DFT results

DFT-PBEsol run on FeAs₂ (iron diarsenide), (100)-oriented slab, about 10 Å thick, with Sb for the outermost As finished: magnetic moment per atom = 0.17 Bohr magnetons per atom
DFT-r2SCAN run on Sr2MnSnO6 (space group P-3m1) finished: magnetic moment per atom = 0.30 Bohr magnetons per atom
DFT-r2SCAN run on Fe₂GeO₄ (iron orthogermanate) (space group Fd-3m, cubic) finished: magnetic moment per atom = 1.14 Bohr magnetons per atom
DFT-PBEsol run on MnP (space group Pnma), (100) surface, 10.3 Å film finished: magnetic moment per atom = 0.76 Bohr magnetons per atom
DFT-PBEsol run on CoCu (space group P-6m2, hexagonal) finished: magnetic moment per atom = 0.77 Bohr magnetons per atom
DFT-PBEsol run on LiFe₆Ge₄ (space group R-3m, rhombohedral), (10-11) surface plane, 8.4 Å film (remark: not the ground state) finished: magnetic moment per atom = 0.86 Bohr magnetons per atom
DFT-PBE run on TiMoFe₂ (space group P4/mmm, tetragonal), (110) surface plane, 6.3 Å film finished: magnetic moment per atom = 0.09 Bohr magnetons per atom
DFT-PBE run on CeAgZnAs2 (space group P3m1), (11-20) surface, 6.5 Å film finished: magnetic moment per atom = 0.20 Bohr magnetons per atom
rev-vdW-DF2 run on FeCoP₂S₆ (space group C2, monoclinic), 2D sheet, 2 layers finished: magnetic moment per atom = 0.50 Bohr magnetons per atom
PBE+D3(BJ) run on CaNiPI (space group R3m, rhombohedral), 2D sheet, 3 layers finished: magnetic moment per atom = 0.12 Bohr magnetons per atom
DFT-PBEsol run on Fe₂CoNiB₂ (space group Fmm2, orthorhombic), (110) surface plane, 3.6 Å film finished: magnetic moment per atom = 0.95 Bohr magnetons per atom
DFT-PBEsol run on ThMn₂Ge₂ (space group I4/mmm, tetragonal), (100) surface plane, 8.0 Å film finished: magnetic moment per atom = 0.81 Bohr magnetons per atom
DFT-HSE06 run on MnP2SnSe4S2, sheet finished: magnetic moment per atom = 0.50 Bohr magnetons per atom
DFT-PBEsol run on Nd₂CuO₄ (neodymium cuprate) (space group I4/mmm, tetragonal), (100) surface plane, 5.8 Å film finished: magnetic moment per atom = 0.79 Bohr magnetons per atom
DFT-PBE run on Fe₂CoNi (space group P4/mmm, tetragonal) finished: magnetic moment per atom = 1.98 Bohr magnetons per atom
rVV10 run on SnMgTiTe₄ (space group R3m, rhombohedral) finished: magnetic moment per atom = 0.05 Bohr magnetons per atom
DFT-PBEsol run on C38-type manganese aluminum germanide, (001) surface plane, 17.5 Å film finished: magnetic moment per atom = 0.67 Bohr magnetons per atom
DFT-PBE run on bcc iron, (111) surface plane, 4.9 Å film finished: magnetic moment per atom = 2.70 Bohr magnetons per atom
DFT-PBEsol run on CoNiCu (space group P3m1, trigonal), (11-20) surface plane, 4.9 Å film finished: magnetic moment per atom = 0.80 Bohr magnetons per atom
DFT-PBEsol run on hcp nickel (space group P6₃/mmc, hexagonal), (10-10) surface plane, 4.2 Å film finished: magnetic moment per atom = 0.66 Bohr magnetons per atom
DFT-PBEsol run on VMnO₃ (space group R32, rhombohedral) finished: magnetic moment per atom = 1.20 Bohr magnetons per atom
r²SCAN+rVV10 run on MnCl3 (space group P3212) (remark: not the ground state) finished: magnetic moment per atom = 1.00 Bohr magnetons per atom
DFT-PBE run on LiNbO3-type nickel(II) titanate (remark: not the ground state) finished: magnetic moment per atom = 0.40 Bohr magnetons per atom [experimental value: NiTiO3 (R-3): saturation moment per atom = 0.446 μB (in a saturating field, 1.5 K, pulsed-field magnetisation)]
DFT-PBE run on WVO₄ (space group Cmmm, orthorhombic) finished: magnetic moment per atom = 0.35 Bohr magnetons per atom
DFT-PBEsol run on Mo₃Ru₃Co (space group R3m, rhombohedral), (11-20) surface plane, 5.4 Å film finished: magnetic moment per atom = 0.11 Bohr magnetons per atom
DFT-PBEsol run on Heusler VCo₂Sn, (110) surface plane, 8.4 Å film finished: magnetic moment per atom = 0.23 Bohr magnetons per atom
PBE+D3(BJ) run on α-TiCl3 (space group R-3), sheet, 1 layer finished: magnetic moment per atom = 0.25 Bohr magnetons per atom
PW91 run on Mn₂CoNi (space group P4/mmm, tetragonal), (110) surface plane, 4.0 Å film finished: magnetic moment per atom = 2.18 Bohr magnetons per atom
DFT-PBEsol run on SrCu₂B₂O₆ (space group I4/mcm, tetragonal) (remark: not the ground state) finished: magnetic moment per atom = 0.00 Bohr magnetons per atom
r²SCAN+rVV10 run on rock-salt chromium monotelluride, (001) surface plane, 8.6 Å film finished: magnetic moment per atom = 2.00 Bohr magnetons per atom
DFT-PBEsol run on CoAg (space group P-6m2) finished: magnetic moment per atom = 0.89 Bohr magnetons per atom
DFT-PBEsol run on Na₆Mn₂C₂AsPO₁₄ (space group Pm, monoclinic) finished: magnetic moment per atom = 0.38 Bohr magnetons per atom